Computed values

GaIn4N5 (I-4, tetragonal) / PET-OMat-S (machine-learned potential) (remark: without LO-TO splitting) / top zone-centre optical mode 571 cm⁻¹
BrCl2I (P-1, triclinic), external pressure of 8 GPa / LDA (remark: without LO-TO splitting) / top zone-centre optical mode 314 cm⁻¹
Ga3In3Sb8Y2 (P3m1, trigonal) / GGA-PBEsol (remark: without LO-TO splitting) / top zone-centre optical mode 209 cm⁻¹
CdMg2S2Se (Cmc2_1, orthorhombic) / PET-OMAD-S (machine-learned potential) (remark: without LO-TO splitting) / top zone-centre optical mode 341 cm⁻¹
Be2ZnHgS4 (P-42m), -1% biaxial strain in the (001) plane / HSE (remark: without LO-TO splitting) / top zone-centre optical mode 556 cm⁻¹
D019 Ti3Ga (P63/mmc) / PET-OMat-S (machine-learned potential) (remark: without LO-TO splitting) / top zone-centre optical mode 270 cm⁻¹
MoSi2-type Ti2Pd (I4/mmm), -1.5% biaxial strain in the (110) plane / GGA-PBEsol (remark: without LO-TO splitting) / top zone-centre optical mode 326 cm⁻¹
barium disilicide (P6/mmm, hexagonal), -3% (11-20) biaxial strain, out-of-plane dimension fixed / SevenNet-0 (machine-learned potential) (remark: without LO-TO splitting) / top zone-centre optical mode 280 cm⁻¹ [lab value: BaSi2 (orthorhombic, Pnma): highest zone-centre phonon = 486 cm⁻¹ (film, Raman microscopy)]